DFT results

Within PET-MAD-S 1.6 (machine-learned potential), In4GaYN6 (space group No. 8) is found to have a bulk modulus of 137 GPa. Within PBE, Ca6PBiCl6 (space group No. 123) is found to have a bulk modulus of 34 GPa. SnSrTa2O6 (space group No. 123) was studied in MACE-MPA-0 (machine-learned potential) (remark: doubtful: the cell is unstable against strain in DFT), where its bulk modulus equals 190 GPa. LaPb3 (space group Pm-3m) (on the lattice of LaSn3) was studied in MACE-MPA-0 (machine-learned potential), where its bulk modulus equals 92 GPa. Within MEAM (force field), CoAl2 (space group No. 164) (remark: doubtful: it relaxed to a cell whose proportions differ from the given one's by over 8%) is found to have a bulk modulus of 123 GPa. Ga2AlPAs2 (space group No. 6) was studied in SevenNet-0 (machine-learned potential), where its bulk modulus equals 68 GPa. cubic trivanadium silicide was studied in PBEsol, where its bulk modulus equals 208 GPa. Experimentally, it has a bulk modulus of 176 GPa (300 K). Within PBEsol, NbMnCoGa (space group No. 216) is found to have a bulk modulus of 226 GPa. Within PBE, Ir3Pt (space group No. 221) is found to have a bulk modulus of 314 GPa. MnPtNi6 (space group No. 225) was studied in PET-OMat-S (machine-learned potential), where its bulk modulus equals 199 GPa. Within PET-OMat-S (machine-learned potential), GdNaInHg (space group P4/nmm) is found to have a bulk modulus of 38 GPa. Within LDA, L12 TiZn3 is found to have a bulk modulus of 128 GPa. Sc6Se2Te7 (space group No. 12) was studied in PET-OMat-S+D3(BJ) (machine-learned potential), where its bulk modulus equals 32 GPa. ZnTiCo6C2 (space group No. 123) was studied in PBEsol, where its bulk modulus equals 257 GPa. Within r2SCAN, cadmium oxide (space group No. 225) is found to have a bulk modulus of 150 GPa. In the lab, it shows a bulk modulus of 148 GPa (monteponite, isothermal). Within LDA, Al3PAs2 (space group Imm2) (on the lattice of Ga3PAs2) is found to have a bulk modulus of 82 GPa. Within MACE-MPA-0+D3(BJ) (machine-learned potential), CdHg4S5 (space group No. 119) is found to have a bulk modulus of 56 GPa. Within rigid-ion Morse (force field), SnGe2SiO8 (space group Cmm2) is found to have a bulk modulus of 270 GPa. Within SevenNet-0 (machine-learned potential), Mn6InSnC2 (space group P4/mmm) is found to have a bulk modulus of 169 GPa. lithium chromium oxide (space group No. 12) was studied in PET-OMat-S (machine-learned potential) (remark: doubtful), where its bulk modulus equals 122 GPa. Measurements on LiCrO2 (R-3m) find a bulk modulus of 161 GPa (powder, 300 K, synchrotron X-ray diffraction in a diamond anvil cell with neon). Within PET-OMat-S (machine-learned potential), MnMoP2 (space group No. 164) is found to have a bulk modulus of 165 GPa. Within PBEsol, Mg3CdO4 (space group No. 221) is found to have a bulk modulus of 153 GPa. Within MACE-MPA-0 (machine-learned potential), Hg4S3Se (space group No. 156) is found to have a bulk modulus of 45 GPa. L12 PtPd3 was studied in PBEsol, where its bulk modulus equals 240 GPa.